Q: What does HSE06 give for orthorhombic AuPd4La (Cmmm)?
A: The density of states within about 0.2 eV of the Fermi level is 0.246 states/eV per atom.

Q: What does r²SCAN give for tetragonal SnPb2SiAs4 (I-4)?
A: The lowest optical phonon at the zone centre (negative if imaginary) is 30.57 cm⁻¹.

Q: What does PBEsol give for tetragonal RhNb2Ta3 (P4/mmm)?
A: The density of states within about 0.2 eV of the Fermi level is 0.792 states/eV per atom, the shear modulus (Hill average) is 57.41 GPa, the Young's modulus (Hill average) is 158.2 GPa, the elastic constant C11 is 281.1 GPa, the elastic constant C12 is 211.9 GPa and the elastic constant C13 is 160.1 GPa.

Q: What does MACE-MPA-0+D3(BJ) (machine-learned potential) give for tetragonal GaInCu2Se4 (I-42m)?
A: The formation energy is -0.44 eV per atom.

Task: estimate the PBEsol result for Ta2TiCo9 (P-3m1) (-1.5% biaxial strain in the (0001) plane).
Answer: volume 11.1 Å³ per atom

Task: estimate the SevenNet-l3i5 (machine-learned potential) result for tetragonal YSeF (P4/nmm).
Answer: bulk modulus 96 GPa

Task: estimate the HSE06 result for CuAl3P2Se2 (P-4m2) (-1% biaxial strain in the (001) plane).
Answer: calculated band gap 1.95 eV

Task: estimate the r²SCAN+D3(BJ)-ATM result for post-perovskite SnCaO3 (uniaxially strained by -2% along [100]).
Answer: volume 11.9 Å³ per atom
In the lab, unstrained SnCaO3 (Pm-3m) shows a volume of 10.97 Å³/atom (diffraction).

Q: What does GW (G0W0@HSE06) give for trigonal SnAgCsCl6 (P312)?
A: The calculated band gap is 4.92 eV.

Task: estimate the HISS result for trigonal ScLiSTe (P3m1).
Answer: electron effective mass 1.11 electron masses

Q: What does r²SCAN+rVV10 give for orthorhombic PtPdMg2Ca (Cmcm)?
A: The formation energy is -0.67 eV per atom.

Task: estimate the HSE06 result for D019 GaFe3 (P63/mmc) (uniaxially strained by -0.8% along [0001]).
Answer: magnetic moment 2.18 μB per atom

Task: estimate the HSE06 result for NaIn3P2Se2 (P-4m2).
Answer: volume 28.2 Å³ per atom

Q: What does HSE06 give for tetragonal NbTiGe2As2 (P4mm)?
A: The volume is 16.5 Å³ per atom.

Task: estimate the PET-MAD-S 1.6 (machine-learned potential) result for orthorhombic Mo2SbP (Pmn21).
Answer: bulk modulus 163 GPa

Task: estimate the r²SCAN result for hexagonal MoMgN2 (P63/mmc) (remark: without LO-TO splitting).
Answer: highest zone-center phonon 793 cm⁻¹